| crystal | space group | functional | remark | result | measured |
|---|---|---|---|---|---|
| Cs2NaMnC6N6 | P21/c, No. 14 | r2SCAN | - | calculated least direct gap 0.71 eV | - |
| C14H19NO4 | P21, No. 4 | r2SCAN+rVV10 | - | calculated least direct gap 4.63 eV | - |
| PdDy2BaO5 | P4/mbm, No. 127 | HSE06 | 4f levels left out | calculated least direct gap 4.04 eV | - |
| AmFr2Te3O12 | R-3m, No. 166 | HSE06 | - | calculated least direct gap 3.23 eV | - |
| NpLiNSe | R-3m, No. 166 | r2SCAN | - | calculated least direct gap 0.70 eV; calculated band gap with spin-orbit coupling 0.54 eV | - |
| Cd3(TeO3)2Cl2 | C2/m | r2SCAN+rVV10 | - | calculated least direct gap 3.17 eV; calculated band gap with spin-orbit coupling 3.10 eV | - |
| TiMgI4 | P2/m, No. 10 | r2SCAN+U+rVV10 | - | calculated least direct gap 2.17 eV; calculated band gap with spin-orbit coupling 2.06 eV | - |
| ZnAgNa2F8 | P-1, No. 2 | HSE06 | - | calculated least direct gap 2.35 eV | - |
| C11H14ClN3O3S | P-1, No. 2 | HSE06 | - | calculated least direct gap 2.75 eV; calculated band gap with spin-orbit coupling 2.70 eV | - |
| PaIn2Br4Cl2 | C2/m, No. 12 | r2SCAN+rVV10 | - | calculated least direct gap 1.17 eV; calculated band gap with spin-orbit coupling 0.97 eV | - |
| PtI3 | C2/c | HSE06 | - | calculated least direct gap 1.00 eV; calculated band gap with spin-orbit coupling 0.82 eV; calculated least direct gap with spin-orbit coupling 0.95 eV | - |
| RhAg6F12 | R-3, No. 148 | HSE06 | - | calculated least direct gap 0.19 eV | - |
| CrBi3Se6 | P21/m, No. 11 | HSE06 | - | calculated least direct gap 1.07 eV | - |
| lambda-MnO2 | - | HSE06 | - | calculated least direct gap 3.30 eV | MnO2 (P42/mnm): band gap = 0.26 eV (powder) |
| Ba3GdRe2O9 | P63/mmc | HSE06 | - | calculated least direct gap 0.63 eV | - |
| AgCsO2 | Cmcm, No. 63 | HSE06 | - | calculated least direct gap 3.06 eV; calculated band gap with spin-orbit coupling 2.78 eV | - |
| Nd2LiCsSe4 | Cmcm, No. 63 | HSE06 | 4f levels left out | calculated least direct gap 2.30 eV | - |
| C14H12N2O5S | P21, No. 4 | r2SCAN+rVV10 | - | calculated least direct gap 2.54 eV | - |
| AcBe2CsF8 | R-3, No. 148 | HSE06 | - | calculated least direct gap 8.62 eV; calculated band gap with spin-orbit coupling 8.54 eV; calculated least direct gap with spin-orbit coupling 8.54 eV | - |
| Mn2CoO6 | C2/m, No. 12 | r2SCAN+U+rVV10 | - | calculated least direct gap 1.67 eV | - |
| V3OF11 | P1, No. 1 | HSE06 | - | calculated least direct gap 3.52 eV | - |
| KBa2Br5 | Immm | HSE06 | - | calculated least direct gap 4.68 eV; calculated band gap with spin-orbit coupling 4.60 eV | - |
| Cu2CaF8 | I422, No. 97 | HSE06 | - | calculated least direct gap 4.00 eV; calculated band gap with spin-orbit coupling 3.83 eV | - |
| FeB4O7 | P21/m, No. 11 | HSE06 | - | calculated least direct gap 4.02 eV | - |